Simulation summary

r2SCAN gives ThIr2As in P21/c a crystal density of 14.59 g/cm³, a decomposition energy (negative if stable) of 86 meV atom⁻¹, a crystal binding energy relative to isolated atoms of 6.60 eV/atom and a total DOS at the Fermi energy of 0.36 per eV per atom.

a hydrogen-like model (on r2SCAN's band mass) gives interstitial H (H_i) in In4AsP3 in I-42m (remark: a hydrogen-like estimate) a depth of the donor charge transition level from the CBM of 0.01 eV and a depth ΔE of the deepest defect level from the closer of E_c and E_v of 0.01 eV.

HSE06 gives Ag8AuV7F48 in C2/m a computed band-gap energy of 1.82 eV.

r2SCAN+rVV10 gives Sr2Ir3Ge3 in P63/mcm a V/N of 24.0 Å³/atom.

the study of a defect (r2SCAN, against HSE06's band edges) predicts that Ge-site In (In_Ge) in germanium monoarsenide in R-3 has a ΔH_f of the defect at E_F = E_VBM + E_g/2 in its most favorable growth limit of 0.82 eV.

evGW0 predicts that Li2CdGeSe4 in Pmn21 has a computed band-gap energy of 3.25 eV. Measurements on Li2CdGeSe4 (Pna21) find a band gap of 2.5 eV (powder, diffuse reflectance).

r2SCAN+U+rVV10 gives a (10-14) slab of CuTaO3 in R-3c an E_surf of 1.32 J/m².

r2SCAN+U+rVV10 gives Ca2PbBiMn5AlO16 in Pm an incompressibility of 112 GPa.